Calculated properties

Within AM05, NaTiNBr (space group R3m) is found to have a computed bandgap energy of 0.00 eV.

Measurements on GaN (F-43m) find a Knoop hardness of 1830 kgf/mm² (zincblende). Measurements on GaN (P63mc) find a longitudinal speed of sound of 7.8 km/s (from the single-crystal elastic constants), a transverse speed of sound of 4.44 km/s (from the single-crystal elastic constants) and a Debye temperature of 600 K (298 K). Within PET-MAD-S 1.6 (machine-learned potential), zinc-blende gallium nitride is found to have an estimated Vickers hardness (empirical correlation) of 16.64 GPa, an isotropic aggregate V$_P$ of 7.416 km s⁻¹, an isotropic aggregate V$_S$ of 4.247 km s⁻¹ and a Debye temperature from elastic wave velocities of 624.6 K.